* Sb3AlB2P6 [#157]: r2SCAN meta-GGA (remark: doubtful: it includes the strain energy of another functional's geometry) E_form 0.1 eV/atom
* W4Se5Te3 [Cm]: PBE+D3(BJ) average volume per atom 22 Å^3/atom
* W2VNb [#10], -1.2% uniaxial strain along [010]: SCAN computed bandgap 0.0 eV
* paraelectric LN, -1.5% biaxial strain in the (0001) plane: DFT-LDA ε_zz (z normal to the (0001) plane) 1.241 %
* rock-salt germanium(II) sulfide [#225]: PET-OMat-S (machine-learned potential) average volume per atom 20 Å^3/atom; vs lab value: GeS (Pnma): volume = 20.48 Å³/atom (diffraction)
* CdZnSn2O6 [R3], R3 order with 100% unlike pairs: DFT (PBEsol) average volume per atom 12 Å^3/atom
* yttrium(III) oxide (Y2O3) [#114], +0.8% biaxial strain in the (110) plane: r2SCAN meta-GGA E_strained − E_unstrained 0.694 meV per atom, average in-plane stress (σ_xx + σ_yy)/2 (tensile > 0) 0.980 GPa
* Ga2AlSb3 [Imm2]: DFT (PBEsol) computed E_g^dir 0.446 eV
* Al3Ga3NAs5 [#25], +0.8% biaxial strain in the (001) plane: GFN1-xTB (tight binding) average volume per atom 21 Å^3/atom
* AlGaO3 [#8], -1% biaxial strain in the (001) plane: DFT (PBEsol) longest Ga bond length in the first coordination shell 2.067 angstrom, ε_zz (z normal to the (001) plane) 0.624 %
* In3GaSe4 [I422], on the lattice of In3GaTe4: DFT (PBEsol) ⟨d_NN⟩ 2.862 angstrom, ⟨d⟩ from the Se site to its 2 NNs 2.648 angstrom
* VHf5C4 [#164]: r2SCAN meta-GGA (remark: doubtful: it includes the strain energy of another functional's geometry) E_form -0.8 eV/atom